Calculated properties

When C$_2$N$_2$S$_2$Se [Pnma] (under 1 GPa) is calculated with LDA, the harmonic mean of the directional hole effective masses is 2.030 m_e.
When NaCaIrH6 [P4/nmm] (+1.6% biaxial strain in the (001) plane) is calculated with MS-B86bl, the CBM effective mass is 0.58 m_e.
When Rb$_2$PtBrCl$_2$I [Amm2] is calculated with LDA (remark: doubtful), the harmonic mean of the directional hole effective masses is 2.906 m_e.
When La$_2$ScAlO$_6$ [R-3] is calculated with QSGW, the theoretical bandgap energy is 7.26 eV.
When Sc$_4$Bi$_3$S [Cmmm] is calculated with r²SCAN, the volume is 24.8 Å³/atom.
When ZrSn$_4$S$_4$Se$_6$ [P3m1] is calculated with rev-vdW-DF2, the optical absorption threshold at 10 per micron is 1.536 eV, the 589 nm reflectivity is 38.67 %, the refractive index at 589 nm is 3.743, the extinction coefficient at 589 nm is 1.385, the refractive index at 193 nm is 1.277 and the extinction coefficient at 193 nm is 2.400.
We ran LDA on Rh$_2$CoPtAl$_4$ [R-3m] and found that its theoretical bandgap energy is 0.00 eV.
We ran MACE-MPA-0 (machine-learned potential) on ordered Mg$_{0.25}$Cd$_{0.25}$Zn$_{0.5}$O [R3m] (+2% uniaxial strain parallel to [0001]) and found that its strain energy is 2.657 meV atom⁻¹ and its longitudinal stress in uniaxial tension (+) or compression (−) is 3.201 GPa.
We ran EAM (force field) on Pd$_3$CoPtNi$_7$ [Pmm2] and found that its volume is 12.3 Å³/atom.
When cubic double perovskite Sr$_2$AlNbO$_6$ (+1.5% biaxial strain parallel to (111)) is calculated with GGA-PBEsol, the volume is 12.0 Å³/atom.
When GeO [Pmma] is calculated with r2SCAN+rVV10, the average DOS within approximately ±0.2 eV of the Fermi level is 0.027 states/eV per atom.
We ran HISS on ScPt$_5$Sb [P4/mmm] and found that its theoretical bandgap energy is 0.00 eV.
We ran r²SCAN on Ir3Pb7 [Im-3m] (on the lattice of Ir3Sn7) and found that its average nearest-neighbour interatomic distance is 2.773 Å and its mean first-shell distance ⟨R⟩ for the Pb site is 2.875 Å.
When LaCuPO [R-3m] is calculated with GGA-PBEsol, the volume is 17.1 Å³/atom.
We ran r2SCAN+D3(BJ) on C$_{12}$H$_4$I$_4$O$_2$S$_4$ [P-1] (under 4.5 GPa) and found that its lattice constant a is 6.512 Å, its unit cell dimension b is 6.909 Å, its unit-cell edge length c is 9.352 Å, its ρ is 3.693 g/cm^3, its average nearest-neighbour interatomic distance is 1.421 Å and its d$_{min}$(S–first shell) is 1.709 Å. When C12H4I4O2S4 (P-1) is measured, a = 7.1, b = 7.729, c = 9.751 Å (single crystal, 300 K, synchrotron single-crystal X-ray diffraction, on the paper's own axes).
When Pb3Hg4Se2Te5 [R3m] is calculated with r²SCAN, the ρ is 6.846 g/cm^3, the average nearest-neighbour interatomic distance is 2.868 Å, the lattice constant a is 4.648 Å, the unit-cell edge length c is 86.32 Å and the Pb-site bond length averaged over the 4 nearest neighbours is 3.055 Å.
We ran r²SCAN on Cu$_4$HfGeO$_8$ [C2/m] and found that its volume is 10.8 Å³/atom.
When ilmenite CdSnO$_3$ [R-3] (uniaxial [11-20] strain of +2%, laterally clamped) is calculated with DD-RSH-CAM, the theoretical lowest direct bandgap is 3.901 eV. Experimentally, unstrained CdSnO3 (ilmenite, R-3) has a band gap of 3.07 eV.
We ran MS-B86bl on C$_{23}$H$_{12}$F$_3$NO$_6$Se$_4$ [P-1] (remark: doubtful) and found that its CBM effective mass is 6.35 m_e.
We ran PET-OMat-S (machine-learned potential) on Mg$_4$Pt$_2$Ag [R-3m] and found that its volume is 18.5 Å³/atom.
When Li$_4$HF$_3$ [Pm-3m] is calculated with rSCAN, the theoretical lowest direct bandgap is 7.741 eV.
We ran GGA-PBEsol on MoCoPt2 [Pmm2] (spins up-up-down-down) and found that its net magnetization is 0.00 Bohr magnetons per atom.
We ran AM05 on gamma-Bi$_2$Sn$_2$O$_7$ (+2% uniaxial strain parallel to [110]) and found that its theoretical bandgap energy is 2.68 eV. In the lab, unstrained Bi2Sn2O7 (phase not stated) shows an optical gap of 2.79 eV (powder, direct-transition Tauc plot, UV-vis diffuse reflectance).
When SbH$_3$ [Ama2] is calculated with PET-OMat-S+D3(BJ) (machine-learned potential), the volume is 16.3 Å³/atom.
When CrRh$_6$Sn [P4/mmm] is calculated with BLYP+SOC, the theoretical bandgap energy is 0.00 eV.
We ran LDA on TlFeF6 [R-3] (remark: doubtful: it includes the strain energy of another functional's geometry) and found that its ΔH$_f$ is -2.08 eV atom⁻¹.
When ordered Ga$_{0.875}$Al$_{0.125}$Te$_{0.25}$Se$_{0.75}$ [P3m1] (+2% uniaxial strain parallel to [1-100]) is calculated with r2SCAN+D3(BJ), the harmonic mean of the directional hole effective masses is 0.320 m_e, the strain energy is 2.652 meV atom⁻¹ and the longitudinal stress in uniaxial tension (+) or compression (−) is 1.737 GPa.
When Ni6FeCo5 [Immm] is calculated with MACE-MPA-0 (machine-learned potential), the volume is 11.2 Å³/atom.
We ran AM05 on InPtAu$_6$ [I4/mmm] and found that its average DOS within approximately ±0.2 eV of the Fermi level is 0.305 states/eV per atom.
When K$_2$HgSe$_2$ [C2/m] is calculated with GGA-PBEsol, the CBM effective mass is 0.36 m_e.
We ran PET-OMat-S (machine-learned potential) on Ta2Mo4C3 [C2/m] (C2/m order with 50% unlike pairs) and found that its B$_0$ is 253 GPa.
When ordered Cd$_{0.25}$Hg$_{0.5}$Zn$_{0.25}$Te [I-4] is calculated with Stillinger-Weber (force field), the elastic stiffness coefficient c$_{44}$ is 20.39 GPa, the Poisson's ratio (Voigt–Reuss–Hill average) is 0.331, the isotropic aggregate V$_P$ is 3.112 km/s, the polycrystalline transverse sound velocity is 1.565 km/s and the Debye temperature derived from elastic moduli is 164.0 K.